First-principles data

formula; symmetry; system; experiment; functional; remark; result
trigonal TiPbCSn; P3m1; at 4 gigapascals; -; DFT (PBEsol); -; cell volume per atom 19.5 Å^3/atom
sarcopside-type Ni3P2O8; P21/c; +3% uniaxial strain along [010], other dimensions held; -; DFT (PBEsol); doubtful; directionally averaged hole effective mass (harmonic mean) 1.879 m_0
SnGeSi; Cm; +2.4% biaxial strain in the (100) plane, other dimensions held; -; PET-OMat-S (machine-learned potential); -; "energy difference ΔE with respect to the unstrained lattice 11.16 meV atom⁻¹; average of the two in-plane principal stresses (tension taken as positive) 2.697 GPa"
MgZn2O3; Cm; -2% uniaxial strain along [010]; -; DFT (PBE); -; "longest Zn–X distance (X = first-shell neighbor) 2.017 Å; strain averaged over the two transverse directions 0.682 %"
trigonal ordered SnS1.25Se0.75; P3m1; -; -; PET-OMat-S+D3(BJ) (machine-learned potential); -; B_0 33 GPa
tetragonal W4VN5; I4/m; lattice fixed to that of Nb4VN5; -; DFT (PBEsol); -; "density of states within about 0.2 eV of the Fermi energy 0.580 states/eV per atom; degree of spin polarisation around E_F 49.39 %; maximum atom-resolved spin moment 1.731 Bohr magnetons"
half-Heusler ScAuSn; -; -; -; DFT (PBE); -; formation enthalpy -0.78 eV per atom
W3MoS2Te6; Pm; -1.2% uniaxial strain along [100]; -; r²SCAN+D3(BJ); -; "density of states within about 0.4 eV of the Fermi energy 0.231 states/eV per atom; energy difference ΔE with respect to the unstrained lattice 1.717 meV atom⁻¹; uniaxial stress (+ tensile, − compressive) -1.877 GPa"
AlF3; Pm-3m; -; -; DFT (PBEsol); doubtful; directionally averaged hole effective mass (harmonic mean) 2.234 m_0
cubic LiMn2S4; Fd-3m; -; -; DFT (PBE); -; magnetization M 0.72 μB per atom
PbSi5N8; R-3m; +3% biaxial strain in the (0001) plane; -; DFT (r2SCAN); without LO-TO splitting; top zone-centre optical mode 835 1/cm
PbSe; -; 2D sheet, -0.5% in-plane uniaxial strain perpendicular to the shortest lattice vector; -; DFT (PBEsol); without LO-TO splitting; top zone-centre optical mode 170 1/cm
orthorhombic MnFe2Pt4Ni5; Pmmm; ε_[100] = +1%, uniaxial; -; DFT (PBEsol); -; cell volume per atom 12.5 Å^3/atom
orthorhombic ordered Sn0.5Ge0.5Se; Pmn2_1; +2.4% biaxial strain parallel to (010); -; HSE06@PBE; -; calculated minimum direct energy gap 1.370 eV
tetragonal ordered Ba0.5Sr0.5Hf0.5Ti0.5O3; P4/nmm; -0.75% biaxial strain parallel to (001); -; DFT (PBE); doubtful; directionally averaged hole effective mass (harmonic mean) 1.452 m_0
monoclinic Na2Fe3P2Cl2; C2/c; -; -; DFT (PBEsol); -; calculated bandgap energy 0.00 eV
trigonal Al3P2Sb; P3m1; lattice fixed to that of Ga3P2Sb; -; PET-OMat-S (machine-learned potential); -; frequency of the lowest Γ-point optical mode (negative values denote imaginary frequencies) 58.06 1/cm
trigonal HfZrTiN3; P3m1; ε_[0001] = -0.5%, uniaxial; -; DFT (PBE); -; "a 3.173 Å; c-axis lattice parameter 7.673 Å; D_calc 8.924 g/cm³; mean nearest-neighbour (NN) spacing 2.211 Å; smallest first-neighbour distance of nitrogen 2.161 Å; longest N–X distance (X = first-shell neighbor) 2.308 Å"
rock-salt TiN; Fm-3m; ε_[001] = +1%, uniaxial; -; MEAM (force field); without LO-TO splitting; top zone-centre optical mode 483 1/cm
ilmenite-type LiTaO3; R-3; -; LiTaO3 (R3c): volume 10.57 Å³/atom (293 K, diffraction); DFT (r2SCAN); -; cell volume per atom 11.2 Å^3/atom
SnSiGe2; Pmm2; at 2 GPa; -; DFT (PBE); -; "a 4.116 Å; length of lattice vector b 4.149 Å; c-axis lattice parameter 5.853 Å; D_calc 4.851 g/cm³; mean nearest-neighbour (NN) spacing 2.492 Å; smallest first-neighbour distance of germanium 2.450 Å"
monoclinic ordered W0.5Mo0.5SSe; Pm; -; -; PBE+D3(BJ); -; "smallest first-neighbour distance of tungsten 2.402 Å; longest W–X distance (X = first-shell neighbor) 2.530 Å"
hexagonal Sr2AgAuP2; P-6m2; -; -; PET-OMat-S (machine-learned potential); -; cell volume per atom 23.7 Å^3/atom
tetragonal ordered Na0.25Li0.75H2N; I-4; -; -; DFT-LDA; doubtful: it includes the strain energy of another functional's geometry; formation enthalpy -0.64 eV per atom
monoclinic In3YAl2N6; Cm; -; -; PET-OMAD-S (machine-learned potential); -; cell volume per atom 14.1 Å^3/atom
B3 AgCl; -; ε_[110] = +3%, uniaxial; unstrained AgCl (Fm-3m): band gap 3.28 eV; RPBE; -; calculated bandgap energy 1.56 eV
tetragonal BaMnSb2; I4/mmm; at 1.5 gigapascals; -; DFT-LDA; -; calculated bandgap energy 0.00 eV
W2SSe3; -; sheet, +1.6% uniaxial strain in its plane, at right angles to a shortest lattice vector; -; Stillinger-Weber (force field); -; "energy difference ΔE with respect to the unstrained lattice 3.000 meV atom⁻¹; 2D uniaxial stress σ (positive in tension) 1.950 N/m"
rhombohedral ordered Zn0.5Hg0.5Te; R3m; +1% biaxial strain parallel to (0001); -; DFT (PBE); -; "energy difference ΔE with respect to the unstrained lattice 1.198 meV atom⁻¹; average of the two in-plane principal stresses (tension taken as positive) 0.712 GPa"
Ge2N2O; Cc; +0.5% uniaxial strain along [010]; -; WC; -; directionally averaged hole effective mass (harmonic mean) 1.998 m_0
CaMg2Bi2; P-3m1; -; -; PBE+D3(BJ); -; electron effective mass 0.05 m_0
tetragonal PbCdSTe; P4/mmm; at 2 gigapascals; -; DFT (PBE); -; volume change -3.986 %